AgC3O3N2H3S (P21/c): theory against experiment

Volume. Calculations give 10.58 Å³/atom with r²SCAN+rVV10 and 10.74 Å³/atom with r²SCAN+D4. Measurements give 11.23 Å³/atom (298 K, diffraction).